In3GaP4 [No. 6]; PET-MAD-S 1.6+D3(BJ) (machine-learned potential); lowest optical phonon at the zone centre (negative if imaginary): 54.51 cm⁻¹
Ba2AlTaO6 [No. 225], +1% axial strain in the [001] direction; PBEsol (remark: without LO-TO splitting); top optical phonon: 779 cm-1
GaAlP2 [No. 115], +1.5% axial strain in the [100] direction; PBEsol; lowest optical phonon at the zone centre (negative if imaginary): 117.8 cm⁻¹; mean lattice thermal conductivity at 300 K: 45.72 W/(m K); lattice thermal conductivity across the c axis at 300 K: 49.05 W/(m K); lattice thermal conductivity along the c axis at 300 K: 39.06 W/(m K); mean lattice thermal conductivity at 300 K with a single isotope of each element: 46.81 W/(m K)
CaO4Br2 [No. 68]; rVV10 (remark: without LO-TO splitting); top optical phonon: 681 cm-1
Cu2GaBTe2Se2 [C2]; PBEsol; longitudinal speed of sound in a polycrystal: 4.425 km/s; transverse speed of sound in a polycrystal: 2.388 km/s; elastic Debye temperature: 286.0 K
BaZrRhAl [No. 216]; PET-OMat-S (machine-learned potential) (remark: without LO-TO splitting); top optical phonon: 224 cm-1
LiLaS2 [P-3m1]; HSE06; calculated smallest direct gap: 3.250 eV
YInCu2Te4 [No. 10]; AM05 (remark: doubtful: it includes the strain energy of another functional's geometry); energy of formation: -0.46 eV/atom
Cd3Se2Te [No. 44]; PBEsol; lowest optical phonon at the zone centre (negative if imaginary): 36.69 cm⁻¹; mean lattice thermal conductivity at 300 K: 4.892 W/(m K); mean lattice thermal conductivity at 300 K with a single isotope of each element: 4.954 W/(m K)
CuAl2-type Ta2Ni [I4/mcm], -2% biaxial strain in the (100) plane; r²SCAN; volume: 15.1 Å³/atom; vs experiment: unstrained Ta2Ni (I4/mcm): volume = 15.69 Å³/atom (diffraction)
PdCl4 [No. 109]; HSE03 (remark: doubtful); calculated band gap: 0.77 eV
LaY3O6 [No. 146]; HSE06; calculated smallest direct gap: 5.989 eV
HfZr4Se10 [No. 164]; r2SCAN+rVV10; energy of formation: -1.57 eV/atom
ZnAlAsS [R3m]; r²SCAN; lattice constant a: 3.930 Å; lattice constant c: 19.07 Å; density: 3.893 g/cm³; mean distance to the nearest neighbour: 2.358 Å
W2Nb2CN [No. 156]; HSE06; elastic constant C33: 508.0 GPa; elastic constant C44: 131.9 GPa; Poisson's ratio (Hill average): 0.285; longitudinal speed of sound in a polycrystal: 6.278 km/s; transverse speed of sound in a polycrystal: 3.440 km/s; elastic Debye temperature: 486.2 K
NbWSiC3 [No. 156]; r2SCAN+SOC; volume: 12.4 Å³/atom
SiSn [No. 44], at 1 GPa; PBEsol on HSE06 bands+SOC; hole mobility at 300 K (mean over directions): 2981 cm²/(V s)
Ti4GaN2S [No. 187]; PBEsol; lowest optical phonon at the zone centre (negative if imaginary): 107.4 cm⁻¹; resistivity from phonons at 300 K (in the basal plane): 22.16 μΩ cm; resistivity from phonons at 300 K (along c): 60.88 μΩ cm; electron-phonon coupling constant λ: 0.404; electrons' mean free path at 300 K: 5.157 nm
ZrIr2Pd [No. 123], in the ZrIr2Ni lattice; PBEsol; phonon-limited resistivity at 300 K: 7.8 μΩ cm
BeZn2HgTe4 [No. 111]; DD-PBE0+SOC; calculated band gap: 1.28 eV
MgLu2GeO6 [R3], on the lattice of MgIn2GeO6; HSE06; calculated band gap: 6.08 eV
CoIrAg [I4mm]; HSE06; net moment: 1.02 μB/atom
In3N2 [No. 12]; r2SCAN+D3(BJ); volume: 15.1 Å³/atom
Zr2As [No. 139], at 4 GPa; PBEsol (remark: without LO-TO splitting); top optical phonon: 285 cm-1